Calculated properties

RuNi5Al6 in Cmmm, (010) surface, 6.1 Å film by PBEsol -> work function 4.87 eV
I₂S₂Zr, two-dimensional crystal by HLE17 -> electron affinity 5.95 eV
F₅Rb₂Ti in Immm, (010) surface, film thickness 12.6 Å by r²SCAN -> net magnetic moment 0.12 μB/atom
chalcopyrite-type CuN₂P, Cu-site Hf, 1/10 substitution by PET-OMat-S (machine-learned potential) -> substitution energy 1.19 eV
Al₂Cu₄NiTi in Pmmm by PBEsol -> density of states within about 0.4 eV of the Fermi level 0.579 states/eV per atom
Ta2TiNb3W8Cr2 in Pm by r²SCAN -> formation energy 0.05 eV/atom
La2PtSe in P63/mmc by r²SCAN+SOC -> density of states within about 0.4 eV of the Fermi level 0.600 states/eV per atom
ferroelectric LiTaO3 in R3c, Fe substituting for Li, 1 in 8 by r²SCAN (remark: doubtful: the run may have ended in a false, metastable or unconverged electronic or spin state) -> mean distance from the doped site to its 6 nearest neighbours 2.148 Å
Fe₃MnTe₄ in P4̄3m by PBEsol (remark: not the ground state) -> density of states within about 0.4 eV of the Fermi level 1.113 states/eV per atom, spin polarisation near the Fermi level -31.72 %, largest spin moment on one atom 2.128 μB, magnetocrystalline anisotropy (positive for an easy axis) 0.000 meV/atom, magnetocrystalline anisotropy per volume (positive for an easy axis) 0.000 MJ/m³, orbital moment of the most magnetic element 0.041 μB
Be₃HgS₄ in P4̄3m by PBEsol -> volume 16.8 Å³/atom
As₄CaIn₂Sr₂ in C2/m by LDA (remark: doubtful: it includes the strain energy of another functional's geometry) -> formation energy -0.83 eV/atom
Nb₂O₈ScY in C2, O-site Se (site 4 of 4), 1/16 substitution by HSE06 -> calculated widest gap near the Fermi level 3.306 eV, calculated gap between filled and empty levels 3.306 eV
chalcopyrite cadmium germanium phosphide, Ge-site Ni, 1/8 substitution by r²SCAN -> lattice constant a 5.721 Å, lattice constant c 10.84 Å, mean distance from the doped site to its 4 nearest neighbours 2.203 Å, change in volume per atom -1.252 %
Cu2Si in P-62m, (10-10) surface, 15.9 Å film by HSE06 -> density of states within about 0.2 eV of the Fermi level 0.255 states/eV per atom
Bi₄SbY₅ in Immm, neutral vacancy on the Bi sublattice (site 2 of 2), 30-atom host supercell by HSE12 -> density of states within about 0.4 eV of the Fermi level 0.156 states/eV per atom
KNbO3 in Pm-3m by PBE0 -> volume 12.6 Å³/atom; vs measured: KNbO3 (P4mm): volume 12.98 Å³/atom (diffraction)